Calculated properties

Q: What does PBEsol give for CuNaNb2O6 [R3]?
A: The energy of formation is -2.24 eV per atom.

Task: estimate the PBEsol result for alpha-Ti [P63/mmc] (+0.8% (0001) biaxial strain) (remark: without LO-TO splitting).
Answer: top optical phonon 201 cm⁻¹

Task: estimate the r2SCAN+D3(BJ) result for cubic perovskite Cl3CsPb.
Answer: volume 35.7 Å³ per atom
Experiment gives Cl3CsPb (Pm-3m) a volume of 35.22 Å³/atom (diffraction).

Q: What does PBEsol+U give for 4H-SZn?
A: The mean electron mass is 0.18 electron masses.
Experiment gives SZn (phase not stated) an electron mass of 0.27 m_e (300 K, zincblende and wurtzite not distinguished).

Task: estimate the r2SCAN result for FeLiO8S2 [P21].
Answer: net moment 0.00 μB per atom

Task: estimate the r2SCAN result for Al6As6GaP [Imm2] (remark: doubtful: it includes the strain energy of another functional's geometry).
Answer: energy of formation -0.61 eV per atom

Q: What does PBEsol give for alpha-GeTe [R3m]?
A: The lowest optical phonon at the zone centre (negative if imaginary) is 77.93 cm⁻¹.

Q: What does HSE06 give for Ba2MnHgS4 [P4/mmm] (+4.5% shear strain between [100] and [001])?
A: The calculated band gap is 0.00 eV.

Q: What does rSCAN give for LaNaO4V [I4mm] (ferromagnetic order) (remark: doubtful: it includes the strain energy of another functional's geometry)?
A: The energy of formation is -2.87 eV per atom.

Q: What does PBE give for α-MnS (remark: not the ground state; without LO-TO splitting)?
A: The top optical phonon is 221 cm⁻¹.
When it is measured, the highest zone-centre phonon is 185 cm⁻¹ (rock salt, infrared reflectance).

Q: What does HSE06@PBE give for ordered Ge0.5Si0.5O2 [I-4]?
A: The calculated smallest direct gap is 6.572 eV.

Task: estimate the r2SCAN result for FMg2N [P-3m1].
Answer: density 2.918 g/cm³, mean distance to the nearest neighbour 2.183 Å, lattice constant a 3.116 Å, lattice constant c 5.523 Å and mean distance from the Mg site to its 6 nearest neighbours 2.283 Å
Experiment gives FMg2N (tetragonal, I41/amd) a density of 3.07 g/cm³ (X-ray density, powder X-ray diffraction).

Q: What does PBE0@PBE give for LaO6Pb2Ta [Amm2]?
A: The calculated smallest direct gap is 5.000 eV.

Q: What does PBEsol give for HgTeTl [Pnma]?
A: The lowest optical phonon at the zone centre (negative if imaginary) is -58.09 cm⁻¹.

Q: What does SevenNet-l3i5 (machine-learned potential) give for Cu2InO4Sc [C2/m] (+2% uniaxial strain parallel to [001])?
A: The volume is 13.8 Å³ per atom.

Task: estimate the PET-OMat-S (machine-learned potential) result for Ba2FeTaO6 [P4/mmm] (remark: not the ground state; without LO-TO splitting).
Answer: top optical phonon 690 cm⁻¹

Q: What does LDA give for TiNb2N3 [I4/mmm]?
A: The density of states within about 0.2 eV of the Fermi level is 0.493 states/eV per atom.

Task: estimate the PBE result for vacancy-ordered double perovskite Br6PtRb2.
Answer: calculated smallest direct gap 1.280 eV

Task: estimate the r2SCAN result for MoS2Te2W [P-6m2] (-4.5% strain along [1-100], no Poisson relaxation).
Answer: calculated band gap 0.00 eV

Task: estimate the LAK result for MnTe2 [Pa-3].
Answer: density of states within about 0.4 eV of the Fermi level 0.505 states/eV per atom, spin polarisation near the Fermi level 9.35 % and largest spin moment on one atom 3.909 μB
Experiment gives it an ordered moment of 5 μB (pyrite, for Mn).

Task: estimate the SCAN result for rock-salt SSc.
Answer: volume 17.7 Å³ per atom
Measurements on it find a volume of 17.23 Å³/atom (diffraction).

Task: estimate the optB86b-vdW result for 1:2 ordered perovskite Ba3MgNb2O9 (under 10 GPa).
Answer: mean electron mass 0.71 electron masses

Task: estimate the PBEsol result for ordered K0.5Li0.5Ge [Imm2].
Answer: volume 35.1 Å³ per atom

Q: What does PBEsol give for AgIn2Sn2 [Fmm2]?
A: The density of states within about 0.2 eV of the Fermi level is 0.466 states/eV per atom.

Q: What does WC give for PtSi [P213]?
A: The volume is 14.8 Å³ per atom.
Experimentally, PtSi (Pnma) has a volume of 14.79 Å³/atom (diffraction).

Task: estimate the MACE-MPA-0 (machine-learned potential) result for ordered Ba0.25Ca0.75 [Fm-3m].
Answer: bulk modulus 14 GPa

Q: What does r2SCAN give for N2W [P-6m2] (remark: without LO-TO splitting)?
A: The top optical phonon is 1083 cm⁻¹.

Task: estimate the PBEsol result for L12 Au3Pt [Pm-3m] (-1% uniaxial strain parallel to [111]).
Answer: volume 16.7 Å³ per atom

Task: estimate the PBEsol result for Cl2MnN2Pr2 [I4/mmm].
Answer: net moment 1.02 μB per atom

Q: What does PBE give for InN5Sc2Y2 [I4/mmm] (-0.8% (001) biaxial strain)?
A: The calculated band gap is 0.24 eV.

Q: What does B3LYP give for ordered In0.5Al0.5N [P3m1] (under 4.5 GPa)?
A: The calculated band gap is 2.52 eV.
Measurements on In0.5Al0.5N (alloy, wurtzite, P63mc) find an optical gap of 2.56 eV (film, sputtered on sapphire, degenerate n-type 10^20-10^21 cm-3, Burstein-Moss shifted).

Q: What does MACE-MPA-0 (machine-learned potential) give for Nb4CN3 [Cmmm] (remark: without LO-TO splitting)?
A: The top optical phonon is 565 cm⁻¹.